| Crystal | Symmetry | Case | Method | Remark | Result | observed |
|---|---|---|---|---|---|---|
| ordered Mg0.5Zn0.5Se | R3m | uniaxially strained by -1.5% along [0001] | PBE | - | calculated smallest direct gap 1.524 eV | - |
| O6Pb2SnZr | P4/mmm | - | TPSS | - | calculated smallest direct gap 2.477 eV | - |
| HfMoN4W2 | P-6m2 | +1.5% [0001] uniaxial strain, lateral dimensions fixed | SevenNet-l3i5 (machine-learned potential) | - | energy relative to the unstrained cell 5.032 meV/atom; uniaxial stress, positive in tension 9.952 GPa | - |
| Rb4Au7Sn2 | R-3m | +0.75% biaxial strain in the (11-20) plane | WC | - | volume 30.2 Å³ per atom | unstrained Rb4Au7Sn2 (R-3m): volume = 29.88 Å³/atom (diffraction) |
| CrN2Zr | P-6m2 | - | AM05 | doubtful | mean Fermi velocity 2.578 10⁵ m/s | - |
| AuInS3 | C2/c | - | PBEsol | - | hole mass (harmonic mean over directions) 1.944 m_e | - |
| Pt6Si6Ti | P6/mmm | P = 10 GPa | PBE | - | net magnetic moment 0.00 μB per atom | - |
| AgBr2K | P-3m1 | under biaxial strain of +1.5% in the (0001) plane | LDA | - | energy relative to the unstrained cell 1.885 meV/atom; mean in-plane stress, positive in tension 0.744 GPa | - |
| AlNi3 | Fm-3m | P = 12 GPa | LDA | - | density of states within about 0.2 eV of the Fermi level 0.622 states/eV per atom; mean Fermi velocity 3.407 10⁵ m/s | - |
| PbCdS2 | P3m1 | - | PBE | - | formation energy -0.49 eV per atom | - |
| Cu2KNbSe4 | Ama2 | under biaxial strain of -1.6% in the (001) plane | r2SCAN | - | calculated smallest direct gap 1.648 eV | - |
| AlInNSb | R3m | shear strain of +4.5% between the [0001] and [1-100] directions | WC | doubtful | mean Fermi velocity 3.940 10⁵ m/s | - |
| SeTeZr | Pm | - | PBE+D3(BJ) | - | mean distance from the Zr site to its 8 nearest neighbours 3.031 Å | - |
| simple cubic Sb | - | - | PBE+D3 | - | mean Fermi velocity 15.66 10⁵ m/s | - |
| AgBiCuPd | F-43m | - | WC | - | volume 17.5 Å³ per atom | - |
| AgNa3O2 | R-3m | - | MACE-MPA-0+D3(BJ) (machine-learned potential) | - | volume 19.6 Å³ per atom | AgNa3O2 (Ibam): volume = 14.68 Å³/atom (diffraction) |
| As3GaIn2 | P3m1 | under biaxial strain of +4.5% in the (0001) plane | PBE | without LO-TO splitting | highest zone-center phonon frequency 247 cm⁻¹ | - |
| CoPtSi | P3m1 | - | PBE | - | calculated band gap 0.00 eV | - |
| rutile O2Ti | - | uniaxially strained by +1.5% along [001] | Buckingham (force field) | - | energy relative to the unstrained cell 2.549 meV/atom; uniaxial stress, positive in tension 5.363 GPa | - |
| Pb2ZrTiO6 | P4mm | - | GW (G₀W₀@PBE) | - | calculated smallest direct gap 3.567 eV | - |
| NbSiTa | P3m1 | - | PBE | - | volume 17.7 Å³ per atom | - |
| Ba3Ti2SnO9 | Cmmm | +1.12% shear strain between [010] and [100] | PBE | - | energy relative to the unstrained cell 0.464 meV/atom; shear stress 0.979 GPa | - |
| AlIn5N6 | P31m | - | PBEsol | - | volume 14.5 Å³ per atom | - |
| Bi2SSeTe | P2/m | - | PBE+D3(BJ) | - | density 7.524 g/cm³; mean distance to the nearest neighbour 2.912 Å | - |